| crystal | space group | system | theory | remark | result | experiment |
|---|---|---|---|---|---|---|
| FeMn2Na3O6 | P-1 | - | r²SCAN | - | largest atomic spin magnetic moment 4.090 μ_B | - |
| Cu2O10Se2Tl | C2/m | ε_biax = -1.5% in the (001) plane | GGA-PBEsol | - | cell volume per atom 14.7 Å3/atom | - |
| Ge3O4Se2 | C2 | - | SCAN | - | theoretical band gap Eg 1.39 eV | - |
| Hf3O8Sn | C2/c | - | LDA | - | energy relative to the Amm2 ordering -8.366 meV/atom | - |
| aluminum oxide (Al2O3) | R3m | - | WC | doubtful: it includes the strain energy of another functional's geometry | ΔE relative to C2/m 71.04 meV/atom | - |
| α-Ti | P63/mmc | - | rSCAN | - | average DOS within approximately ±0.2 eV of the Fermi level 0.846 states/eV per atom | - |
| CNi2P2Y | I4/mmm | - | PET-OMat-S (machine-learned potential) | - | C44 48.85 GPa; Poisson's ratio νH in the Hill approximation 0.343; longitudinal wave speed cL in a polycrystal 6.406 km s⁻¹; transverse sound velocity vt of the polycrystalline aggregate 3.132 km s⁻¹; θD^el 440.1 K | - |
| Al3As3Bi2In3Sb | Cm | - | MS2 | doubtful: it includes the strain energy of another functional's geometry | heat of formation -0.11 eV per atom | - |
| Bi3CuHfTi | Pmm2 | - | LDA | - | theoretical band gap Eg 0.00 eV | - |
| ordered In0.5Ga0.5N | P3m1 | +1.5% axial strain along [1-100] at fixed cross-section | PET-MAD-S 1.6 (machine-learned potential) | without LO-TO splitting | maximum zone-center phonon frequency (no LO-TO splitting) 649 cm⁻¹ | - |
| 2H-Si0.5Ge0.5 | - | +2% uniaxial deformation along [1-100] | GGA-PBE | - | mean strain normal to the load axis -0.316 % | - |
| KYHf2O6 | P4/mmm | on the lattice of KLaHf2O6 | r²SCAN | - | ⟨dNN⟩ 2.202 Å; ⟨d⟩ from the Y site to its 12 NNs 2.745 Å | - |
| Ba2TiPbO6 | P4mm | - | GGA-PBE | - | cell volume per atom 15.1 Å3/atom | - |
| ordered Ag2S0.5Se0.5 | Amm2 | - | PW91 | - | hole effective mass (harmonic mean over directions) 0.412 m₀ | - |
| DyFe3Ge2 | P6/mmm | - | GGA-PBE | - | lattice parameter a 5.222 Å; lattice parameter c 3.865 Å | - |
| CrF6KNa | P63mc | - | PBE+U | - | cell volume per atom 14.8 Å3/atom | - |
| GeO8SnTi2 | Pmmm | - | GGA-PBEsol | - | longest Ge–neighbour distance in the first coordination sphere 1.973 Å | - |
| CuAu-ordered Ga0.5Al0.5N | P-4m2 | - | RPBE | doubtful: it includes the strain energy of another functional's geometry | heat of formation -0.70 eV per atom | - |
| lithium vanadium disulfide (LiVS2) | C2/m | - | MS2 | - | magnetic moment per atom 0.00 Bohr magnetons per atom | - |
| wurtzite aluminum nitride | - | under 10 GPa pressure | MEAM (force field) | - | G_Hill 71.01 GPa; VRH-averaged elastic modulus E 196.7 GPa; C11 378.8 GPa; C12 253.2 GPa; C13 225.2 GPa; C33 403.8 GPa | AlN (P63mc) at ambient pressure: shear modulus = 126 GPa (ceramic, hot-pressed), Young's modulus = 300 GPa (technical ceramic, density 3.0 g/cm3), C11 = 410 GPa, C13 = 100 GPa; AlN (wurtzite, P63mc) at ambient pressure: C12 = 149 GPa (298 K), C33 = 390 GPa (300 K) |
| O2PbTeTi | P4/mmm | - | MACE-MPA-0 (machine-learned potential) | - | lowest zone-center optical phonon frequency (negative if imaginary) -465.1 cm⁻¹ | - |
| Co2PdRuSi8 | Pmm2 | - | GGA-PBE | - | average DOS within approximately ±0.4 eV of the Fermi level 0.396 states/eV per atom | - |
| B4CoFeNi2 | Pmm2 | +4.5% shear deformation between [100] and [010] | GGA-PBEsol | - | average DOS within approximately ±0.2 eV of the Fermi level 0.479 states/eV per atom; near-EF spin polarization -0.05 %; largest atomic spin magnetic moment 1.123 μ_B | - |
| thallium bismuth sulfide (TlBiS2) | R-3m | ε_biax = -0.75% in the (0001) plane | HSE06@PBE | - | theoretical band gap Eg 0.94 eV | unstrained TlBiS2 (R-3m): band gap = 0.4 eV |
| γ-titanium aluminide | P4/mmm | ε_biax = -1.2% in the (100) plane | MEAM (force field) | - | cell volume per atom 16.4 Å3/atom | - |
| γ-silicon nitride | Fd-3m | - | GGA-PBEsol | without LO-TO splitting | maximum zone-center phonon frequency (no LO-TO splitting) 955 cm⁻¹ | Si3N4 (beta, P63/m): highest zone-centre phonon = 1045 cm⁻¹ (ceramic, 300 K, micro-Raman) |
| lutetium tantalate (LuTaO4) | Cmmm | - | SevenNet-l3i5 (machine-learned potential) | - | heat of formation -3.21 eV per atom | - |
| titanium(IV) sulfide (TiS2) | - | free-standing 2D crystal, at the lattice parameters of TiSe2 | PET-OMat-S (machine-learned potential) | - | lowest zone-center optical phonon frequency (negative if imaginary) -64.15 cm⁻¹ | - |
| Ge3Hf3N8 | R3 | - | PET-OMat-S (machine-learned potential) | without LO-TO splitting | maximum zone-center phonon frequency (no LO-TO splitting) 820 cm⁻¹ | - |
| ordered PbS0.5Te0.5 | R-3m | - | PET-OMAD-S (machine-learned potential) | - | bulk modulus 48 GPa | - |
| NbS4Sb | P-6m2 | - | LDA | - | cell volume per atom 19.4 Å3/atom | - |
| CaHgI3 | R3c | - | PET-MAD-S 1.6 (machine-learned potential) | - | G_Hill 3.80 GPa; VRH-averaged elastic modulus E 10.76 GPa; C11 25.23 GPa; C12 17.15 GPa; C13 20.18 GPa; C33 23.17 GPa | - |